Calculated properties

According to hybrid DFT (HSE06), a 2D slab of 3R-tungsten disulphide (thickness 1 layer) has a calculated band gap of 2.43 eV. Experiment gives WS2 (R3m) an optical gap of 1.95 eV (film, 1 layer, 295 K, micro-photoluminescence peak).
At the PBEsol+D3 level, tetragonal ordered In0.75Ga0.25P (space group #115) (at a (001) biaxial strain of +1.6%, indices referred to the ordered structure's axes) shows a calculated widest gap near the Fermi level of 0.515 eV and a calculated gap between filled and empty levels of 0.515 eV. In experiments on In0.75Ga0.25P (P63mc), the band gap is 1.6 eV (nanostructure, 10 K, photoluminescence assigned to band-to-band emission).
According to revPBE, a (100)-oriented surface of tetragonal YTiGe (space group #129) (4.0 Å thick film) has a density of states within about 0.2 eV of the Fermi level of 1.740 states/eV per atom.
At the DFT-PBEsol level, the (100) surface of SrSnP (space group P4/nmm) (8.6 Å film) shows a work function of 3.40 eV.